Compound, Space group, System, measured, Theory, Result
Cu3ZnTe4, P-43m, -, -, r2SCAN, lattice constant a 5.778 Å
ordered W0.5Mo0.5S2, Cm, "substitutional bismuth impurity at the molybdenum site (site 1 of 2), 1 of 6 replaced", -, r2SCAN+D3(BJ), lattice constant a 5.595 Å; lattice constant b 3.230 Å; mean distance from the doped site to its 6 nearest neighbours 2.679 Å; change in volume per atom 3.553 %
GaTa2C MAX phase, -, "substitutional chromium impurity at the tantalum site, 1 of 16 replaced", -, r2SCAN, lattice constant a 3.105 Å; lattice constant c 13.42 Å; mean distance from the doped site to its 3 nearest neighbours 2.045 Å; change in volume per atom -1.160 %
ordered Mg0.125Cd0.875S0.5Se0.5, P1, "substitutional zinc impurity at the cadmium site (site 2 of 7), 1 of 14 replaced", -, r2SCAN, lattice constant a 4.213 Å; lattice constant b 8.041 Å; lattice constant c 13.09 Å; mean distance from the doped site to its 4 nearest neighbours 2.407 Å; change in volume per atom -1.551 %
Al2GaAsSb2, P3m1, "substitutional zinc impurity at the aluminum site (site 1 of 4), 1 of 16 replaced", -, r2SCAN, lattice constant a 4.221 Å; lattice constant c 21.02 Å; mean distance from the doped site to its 4 nearest neighbours 2.522 Å; change in volume per atom -0.314 %
InLaO, P4/nmm, -, -, r2SCAN, lattice constant a 4.093 Å; lattice constant c 8.574 Å; density 6.238 g/cm³; mean distance to the nearest neighbour 2.636 Å; shortest distance between two atoms 2.371 Å
Al4N3P, Cmc21, -, -, HSE06, lattice constant a 6.657 Å; lattice constant b 11.35 Å; lattice constant c 5.248 Å
Y2C3N6, C2/m, "substitutional germanium impurity at the nitrogen site (site 3 of 3), 1 of 18 replaced", -, HSE06, lattice constant a 14.35 Å; lattice constant b 3.950 Å; lattice constant c 5.256 Å; mean distance from the doped site to its nearest neighbour 1.755 Å; change in volume per atom 5.598 %
Ni2Mg5Ba, C2/m, -, -, r2SCAN, lattice constant a 9.143 Å; lattice constant b 10.41 Å; lattice constant c 4.271 Å; density 3.474 g/cm³; mean distance to the nearest neighbour 2.731 Å; mean distance from Ba to its 20 nearest neighbours 3.775 Å
ordered HgSe0.2Te0.8, Cm, -, -, r2SCAN, lattice constant a 7.958 Å; lattice constant b 4.595 Å; lattice constant c 18.95 Å
Ca2ZnTeO6, R3, "Sc substituting for Ca (site 1 of 2), 1 in 6", -, PBEsol, lattice constant a 5.503 Å; lattice constant c 13.90 Å; mean distance from the doped site to its 6 nearest neighbours 2.155 Å; change in volume per atom 1.738 %
fergusonite lutetium tantalate, C2/c, -, -, r2SCAN, lattice constant a 6.917 Å; lattice constant b 10.83 Å; lattice constant c 5.025 Å
rutile ruthenium(IV) oxide, -, "substitutional silicon impurity at the oxygen site, 1 of 16 replaced", -, r2SCAN, lattice constant a 4.590 Å; lattice constant c 3.112 Å; mean distance from the doped site to its 3 nearest neighbours 2.216 Å; change in volume per atom 5.079 %
Zn3Zr3N, Fd-3m, "substitutional hafnium impurity at the zirconium site, 1 of 12 replaced", -, r2SCAN, lattice constant a 12.07 Å; mean distance from the doped site to its 2 nearest neighbours 2.229 Å; change in volume per atom -0.280 %
magnesium sesquicarbide, Pnnm, "substitutional cadmium impurity at the magnesium site, 1 of 16 replaced", -, HSE06, lattice constant a 5.292 Å; lattice constant b 6.422 Å; lattice constant c 3.728 Å; mean distance from the doped site to its 5 nearest neighbours 2.369 Å; change in volume per atom 1.085 %
Heusler FeCo2Si, -, "substitutional tungsten impurity at the silicon site, 1 of 8 replaced", -, PBEsol, lattice constant a 5.572 Å; mean distance from the doped site to its 8 nearest neighbours 2.520 Å; change in volume per atom 1.180 %
SrIrBN, P4/nmm, -, -, r2SCAN, lattice constant a 3.773 Å; lattice constant c 8.055 Å; density 8.822 g/cm³; mean distance to the nearest neighbour 1.925 Å; shortest distance between two atoms 1.388 Å
AgCuNi4, P-1, -, -, PBEsol, lattice constant a 3.538 Å; lattice constant b 4.425 Å; lattice constant c 5.096 Å; density 9.714 g/cm³; mean distance to the nearest neighbour 2.463 Å; mean distance from Ni to its 12 nearest neighbours 2.536 Å
ordered Ga0.75Al0.25P0.5As0.5, Pm, -, -, r2SCAN, lattice constant a 5.553 Å; lattice constant b 3.935 Å; lattice constant c 7.875 Å
Ga12FeMn, Amm2, -, -, r2SCAN, lattice constant a 8.945 Å; lattice constant b 7.387 Å; lattice constant c 6.493 Å
ordered Ge0.6Si0.4, I41/amd, -, -, HSE06, lattice constant a 3.945 Å; lattice constant c 27.84 Å; density 4.202 g/cm³; mean distance to the nearest neighbour 2.401 Å; shortest distance between two atoms other than H 2.374 Å
L12 Rh3Ta, Pm-3m, "substitutional vanadium impurity at the tantalum site, 1 of 8 replaced", -, r2SCAN, lattice constant a 3.859 Å; mean distance from the doped site to its 12 nearest neighbours 2.698 Å; change in volume per atom -0.807 %
AlRh6V, P4/mmm, "substitutional nickel impurity at the rhodium site (site 2 of 2), 1 of 24 replaced", -, r2SCAN, lattice constant a 5.340 Å; lattice constant c 3.770 Å; mean distance from the doped site to its 12 nearest neighbours 2.644 Å; change in volume per atom -0.696 %
titanite-type CaGe2O5, C2/c, "substitutional platinum impurity at the calcium site, 1 of 4 replaced", -, HSE06, lattice constant a 6.435 Å; lattice constant b 8.768 Å; lattice constant c 6.997 Å; mean distance from the doped site to its 7 nearest neighbours 2.421 Å; change in volume per atom -1.484 %
AgNbZr2, P4/mmm, -, -, r2SCAN, lattice constant a 3.428 Å; lattice constant c 6.906 Å; density 7.841 g/cm³; mean distance to the nearest neighbour 2.953 Å; shortest distance between two atoms 2.930 Å
Ge3Zr2TiO9, P3, "substitutional boron impurity at the germanium site (site 2 of 3), 1 of 9 replaced", -, HSE06, lattice constant a 5.677 Å; lattice constant c 7.339 Å; mean distance from the doped site to its 3 nearest neighbours 1.396 Å; change in volume per atom 0.693 %
hafnium germanate, I41/a, "substitutional tungsten impurity at the germanium site, 1 of 4 replaced", -, HSE06, lattice constant a 4.908 Å; lattice constant c 10.46 Å; mean distance from the doped site to its 4 nearest neighbours 1.938 Å; change in volume per atom 1.784 %
AgPd14Nb, P4/mmm, "substitutional platinum impurity at the palladium site (site 1 of 5), 1 of 28 replaced", -, r2SCAN, lattice constant a 5.607 Å; lattice constant c 7.721 Å; mean distance from the doped site to its 12 nearest neighbours 2.769 Å; change in volume per atom 0.057 %
Au6CaSi2, P4/mmm, -, -, r2SCAN, lattice constant a 4.375 Å; lattice constant c 8.602 Å
TlF3, Pnma, -, "a = 5.81, b = 6.97, c = 4.84 Å (diffraction, on the paper's own axes), density 8.65 g/cm³ (orthorhombic)", HSE06, lattice constant a 5.835 Å; lattice constant b 7.130 Å; lattice constant c 4.951 Å; density 8.428 g/cm³; mean distance to the nearest neighbour 2.162 Å; shortest distance between two atoms 2.119 Å
ordered In0.75Ga0.25P0.5As0.5, Fmm2, "substitutional germanium impurity at the arsenic site, 1 of 8 replaced", -, r2SCAN, lattice constant a 8.295 Å; lattice constant b 8.342 Å; lattice constant c 11.84 Å; mean distance from the doped site to its 4 nearest neighbours 2.558 Å; change in volume per atom 0.134 %
Cr5B6, Cmmm, "substitutional nickel impurity at the chromium site (site 2 of 3), 1 of 20 replaced", -, PBEsol, lattice constant a 2.914 Å; lattice constant b 20.66 Å; lattice constant c 2.890 Å; mean distance from the doped site to its 7 nearest neighbours 2.131 Å; change in volume per atom 0.019 %